Simulation summary

[optB88-vdW] 1T'-tungsten ditelluride (space group P2_1/m), ultrathin sheet, 2-layer-thick film: electron work function = 4.55 eV; vs expt.: WTe2 (Pmn21): work function 4.9 eV ((001) face, laser ARPES)
[hybrid DFT (HSE06)] Ba3Ca(110) surface (space group P4/mmm), 13.5 Å thick film (remark: doubtful: it includes the strain energy of another functional's geometry): γ_surf = 0.33 J/m2
[hybrid DFT (HSE06)] cotunnite HfO2 (space group Pnma), Ag substituting for Hf, 12.5% Ag: computed max. energy gap near E_F = 3.487 eV, computed energy of the lowest unoccupied state relative to the highest occupied state = 1.554 eV, total spin moment m_s of the cell = 1 μB, largest local spin magnetic moment μ_spin = 0.290 μB; vs expt.: undoped HfO2 (phase not stated): band gap 5.8 eV (approximate value)
[rev-vdW-DF2] Ir2IBr5 (space group P1): formation enthalpy = -0.51 eV per atom
[DFT (r2SCAN)] Hf3Ni2Ge3 (space group Cmcm), substitutional zirconium on the hafnium site (9-fold site), 8.33% Zr substitution: a = 3.897 Å, cell parameter along the b axis = 9.917 Å, unit-cell parameter c = 13.18 Å, average distance from the dopant site to its 9 nearest neighbors = 2.882 Å, ΔV/V (per-atom volumes) = 0.277 %
[r2SCAN+rVV10] TiTa5Al2C4 (space group P3m1), substitutional silicon on the aluminum site (next to 6 Al and 6 Ta), substituted fraction x = 1/8: substitutional energy = 0.41 eV
[PBEsol+DMFT] 2H-CuAlO2 (space group P63/mmc), Rh substituting for Cu, 25% Rh: maximum dynamically screened moment of a d shell in the paramagnetic state = 0.076 μB, maximum equal-time d-shell moment = 1.158 μB
[HSE12] Hf2Ta3VC6 (space group C2/m): average DOS within approximately ±0.4 eV of the Fermi level = 0.207 states/eV per atom
[r2SCAN+rVV10] NiRhF6 (space group R-3), Pt substituting for Ni, 1 in 4: substitutional energy = 2.73 eV
[SevenNet-l3i5 (machine-learned potential)] LaIrAl6 (space group P4/mmm), neutral iridium vacancy, 32-atom host supercell, chemical potentials taken from the elemental phases: energy of formation = 2.85 eV
[r2SCAN+SOC] ScIrGa (space group P-62m), (10-10) surface, 6.1 Å film: average DOS within approximately ±0.2 eV of the Fermi level = 0.584 states/eV per atom
[HSE12] HfTi3N4 (space group C2/m), substitutional molybdenum on the titanium site (site 2 of 3), substituted fraction x = 1/18: average DOS within approximately ±0.4 eV of the Fermi level = 0.288 states/eV per atom
[DFT (PBEsol)] Cd2GeSe4 (space group I-4), substitutional sulfur on the selenium site, substituted fraction x = 1/20: computed max. energy gap near E_F = 0.901 eV, computed energy of the lowest unoccupied state relative to the highest occupied state = 0.901 eV
[hybrid DFT (HSE06)] Co2Ga3 (space group P-3m1): C33 = 332.3 GPa, C44 = 53.45 GPa, Poisson's ratio (Voigt–Reuss–Hill average) = 0.310
[hybrid DFT (HSE06)] Fe6PdNi5 (space group Cmmm), neutral Fe vacancy (next to 4 Fe, 6 Ni and 2 Pd), 36-atom cell, from the pure elements (remark: doubtful: it includes the strain energy of another functional's geometry): energy of formation = 1.22 eV
[DFT (PBEsol)] Ba2Ag2Sn(010) surface (space group C2/c), 6.3 Å thick film: electron work function = 2.54 eV